Computed values

At the BEEF-vdW level, the (010) surface plane of orthorhombic Ti2Ru in Cmcm, no. 63 (6.6 Å film) shows a work function of 4.47 eV.
At the GGA-PBEsol level, substitutional Hf on the Mn site (Hf_Mn) in tetragonal MnAl in P4/mmm, no. 123 (1 in 16) shows a lattice constant a of 2.733 Å, a lattice constant c of 3.518 Å, a mean distance from the doped site to its 12 nearest neighbours of 2.737 Å and a change in volume per atom of 3.144 %.
According to PET-OMAD-S (machine-learned potential), rhombohedral ordered Mg0.25Hg0.75Se0.25Te0.75 in R3m, no. 160 (remark: without LO-TO splitting) has a highest zone-center phonon frequency of 254 cm⁻¹.
At the HSE level, a neutral Al-on-Ru antisite (Al_Ru) (site 2 of 3) in triclinic Ta2Ru5Al3 in P-1, no. 2 (30-atom cell, from the pure elements) (remark: doubtful: it includes the strain energy of another functional's geometry) shows a formation energy of 1.10 eV.
According to MACE-MPA-0 (machine-learned potential), RhPtAl2 in P4/mmm has a bulk modulus of 201 GPa.
According to r²SCAN, a neutral Ga vacancy (8-fold site) in InGa2Sn in P4/nmm (32-atom cell, from the pure elements) has a formation energy of -0.01 eV.
According to SevenNet-l3i5 (machine-learned potential), tetragonal RbKSc2As2O in I4mm, no. 107 (remark: without LO-TO splitting) has a highest zone-center phonon frequency of 309 cm⁻¹.
At the r2SCAN+rVV10 level, a sheet of Sn2HfSiO6 in R3 (1 layer) shows an electron affinity of 1.75 eV.
At the GGA-PBEsol level, neutral interstitial Al (Al_i) in trigonal Y3Ir2NiAl3 in P31m, no. 157 (27-atom cell) shows a density of states within about 0.4 eV of the Fermi level of 0.550 states/eV per atom.
At the DFT-LDA level, the (10-10) surface of La3BiSe2 in P-3m1 (3.8 Å film) shows a calculated band gap of 0.00 eV.
At the vdW-DF2 level, Ga substituting for Ge (next to 2 Ge and 2 Si) in GeSi2 in Fmmm (1 in 12) (remark: doubtful: it includes the strain energy of another functional's geometry) shows a substitution energy of 0.22 eV.
According to r²SCAN, CaMgTi4O8 in Amm2 has a density of 4.452 g/cm³, a mean distance to the nearest neighbour of 2.036 Å, a lattice constant a of 9.995 Å, a lattice constant b of 2.968 Å, a lattice constant c of 9.652 Å and a mean distance from Ca to its 6 nearest neighbours of 2.334 Å.
According to r2SCAN+rVV10, a neutral H interstitial (H_i) in rhombohedral Ca4ZnSn2 in R-3m, no. 166 (28-atom cell, from the pure elements) has a formation energy of 0.30 eV.
At the HSE level, the (100) surface plane of orthorhombic MgYAl4 in Immm, no. 71 (4.5 Å film) shows a calculated band gap of 0.00 eV.
According to GGA-PBEsol, substitutional Sn on the As site (Sn_As) (next to 3 Ga and 1 In) in trigonal ordered In0.25Ga0.75As0.75Sb0.25 in P3m1, no. 156 (1 in 12) has a calculated gap between filled and empty levels of 0.000 eV.
Measurements on TaTe2 (C2/m) find a volume of 26.32 Å³/atom (diffraction). At the rev-vdW-DF2 level, TaTe2 in Cm shows a volume of 26.7 Å³ per atom.
In experiments on undoped BaTiO3 (tetragonal perovskite), the band gap is 3.2 eV (approximate value). According to HSE, substitutional Ce on the Ba site (Ce_Ba) in orthorhombic BaTiO3 in Amm2, no. 38 (1 in 6) (remark: doubtful: the moment doesn't fit the electron count, so bands are partly filled on this k-mesh) has a calculated widest gap near the Fermi level of 2.424 eV, a calculated gap between filled and empty levels of 0.000 eV, a net spin moment of the cell of 0.750 μB and a largest spin moment on one atom of 0.962 μB.
According to PBE0, rhombohedral BaRh4SO7 in R-3m, no. 166 (far pair) (remark: doubtful: it includes the strain energy of another functional's geometry) has an interaction energy of the pair (negative for attraction) of -0.055 eV.
According to GGA-PBEsol, MgTaGe in P4/nmm has a volume of 18.3 Å³ per atom.
According to GGA-PBEsol, the (10-11) surface plane of trigonal Na2ThP2 in P-3m1, no. 164 (10.1 Å film) has an electron affinity of 2.22 eV.
According to r²SCAN, tetragonal V2PdAu5 in I4/mmm, no. 139 has a density of states within about 0.4 eV of the Fermi level of 0.749 states/eV per atom, a spin polarisation near the Fermi level of 64.51 % and a largest spin moment on one atom of 2.708 μB.
According to HSE, the (010) surface plane of orthorhombic Mg2ScSn3 in Cmmm, no. 65 (7.1 Å film) (remark: doubtful: it includes the strain energy of another functional's geometry) has a surface energy of 0.45 J/m².
According to WC, Ba2AgCu in P-1 has a density of states within about 0.4 eV of the Fermi level of 0.669 states/eV per atom.
According to v2-sregTM, triclinic CoPt2Cu4 in P1, no. 1 has a calculated band gap of 0.00 eV.
At the WC level, a neutral N vacancy (next to 1 Sc and 5 Y) in Y3Sc2GaN6 in Cm (36-atom cell, from the pure elements) (remark: doubtful: it includes the strain energy of another functional's geometry) shows a formation energy of 4.24 eV.
According to GGA-PBEsol, tetragonal Rb2PdH4 in P4_2/mnm, no. 136 has a bulk modulus of 15 GPa.
According to r2SCAN+D3(BJ)-ATM, substitutional Ti on the vanadium site (Ti_V) in triclinic V2OF4 in P-1, no. 2 (1 in 8) has a net spin moment of the cell of 15 μB and a largest spin moment on one atom of 2.220 μB.
According to rVV10, an isolated sheet of triclinic CuC3NH4I in P-1, no. 2 (1 layer) has a calculated smallest direct gap of 1.009 eV.
At the r2SCAN+SOC level, tetragonal Ta2Mo in I4/mmm, no. 139 shows a density of states within about 0.4 eV of the Fermi level of 0.912 states/eV per atom.
At the HSEsol level, the (10-10) surface plane of trigonal GdLa2O3 in P-3m1, no. 164 (12.2 Å film) shows a net magnetic moment of 1.21 μB per atom.
At the HSE level, Ir4NbSn7 in Amm2 (middle pair) shows a density of states within about 0.4 eV of the Fermi level of 0.305 states/eV per atom.
At the HSE level, Sn2Ge6SeTe7 in P1 shows a calculated widest gap near the Fermi level of 0.628 eV and a calculated gap between filled and empty levels of 0.628 eV.